Simulation summary

| formula | symmetry | system | functional | remark | result | lab value |
|---|---|---|---|---|---|---|
| Ni | Fm-3m | - | rSCAN | - | DOS near EF (about ±0.2 eV) 1.287 states/eV per atom; Fermi velocity averaged over the Fermi surface 3.422 10⁵ m/s; spin polarisation of the electronic states near the Fermi level -77.62 %; maximum local spin moment 0.737 μ_B | ordered moment = 0.6 μB (for Ni, reduced to saturation at 0 K) |
| InB3N4 | Pmm2 | - | PBE+D3(BJ) | - | DOS near EF (about ±0.2 eV) 0.122 states/eV per atom | - |
| Ge | - | - | RPBE | doubtful | DOS near EF (about ±0.2 eV) 0.027 states/eV per atom | - |
| D03 Ni3Sb | - | - | PBEsol | - | DOS near EF (about ±0.2 eV) 0.687 states/eV per atom; Fermi velocity averaged over the Fermi surface 5.030 10⁵ m/s | - |
| Hf2Au3Al3 intermetallic | Amm2 | on the lattice of Hf2Au3Ga3 | PBEsol | - | DOS near EF (about ±0.2 eV) 0.468 states/eV per atom | - |
| breithauptite (NiSb) | - | -1% biaxial strain in the (0001) plane | PBEsol | - | DOS near EF (about ±0.2 eV) 0.471 states/eV per atom; Fermi velocity averaged over the Fermi surface 6.432 10⁵ m/s; E_strain 2.132 meV atom⁻¹; average of the two in-plane principal stresses (tension taken as positive) -2.225 GPa | - |
| hafnium niobium oxide HfNbO4 | R-3m | +2.4% uniaxial strain along [0001] | PBE | - | DOS near EF (about ±0.2 eV) 0.927 states/eV per atom; E_strain 2.221 meV atom⁻¹; uniaxial stress (tension positive) 3.658 GPa | - |
| tin cadmium telluride SnCdTe2 | R-3m | - | PBEsol | - | DOS near EF (about ±0.2 eV) 0.274 states/eV per atom; Fermi velocity averaged over the Fermi surface 6.374 10⁵ m/s | - |